With LDA, we obtain for InGaSb2 (space group P3m1) an atomic volume of 31.1 Å^3/atom.
Calculations on InGaPSb (space group Pmm2) ((100) plane strained biaxially by +1.2%) with PBE yield an atomic volume of 28.6 Å^3/atom.
With LDA, we obtain for InGaAlP3 (space group Imm2) an atomic volume of 21.7 Å^3/atom.
Calculations on wurtzite GaAs with r2SCAN yield an atomic volume of 22.9 Å^3/atom. In experiments on GaAs (F-43m), the volume is 22.59 Å³/atom (diffraction).
With PBE+U, we obtain for Pr3GaC (space group Pm-3m) an atomic volume of 26.4 Å^3/atom.
Calculations on Pd2InAs (space group Pmn2_1) with PET-OMAD-S (machine-learned potential) yield an atomic volume of 17.4 Å^3/atom.
Calculations on FeBiI (space group Pmn2_1) (-1.5% uniaxial strain parallel to [001]) with PET-OMat-S (machine-learned potential) yield an atomic volume of 24.5 Å^3/atom.
Calculations on BiSbTe3 (space group C2/m) with LDA yield an atomic volume of 30.9 Å^3/atom.
With PBE+U, we obtain for NaBaV2O6 (space group P4/mmm) an atomic volume of 11.7 Å^3/atom.
With PET-OMAD-S (machine-learned potential), we obtain for TiRuV4W2O20 (space group Pm) (+1.2% uniaxial strain parallel to [001]) an atomic volume of 15.5 Å^3/atom.
With MACE-MPA-0 (machine-learned potential), we obtain for Ni4N (space group P-43m) an atomic volume of 10.4 Å^3/atom.
Calculations on In3Ag5O4 (space group Cm) (P = 5 GPa) with PBEsol yield an atomic volume of 17.1 Å^3/atom.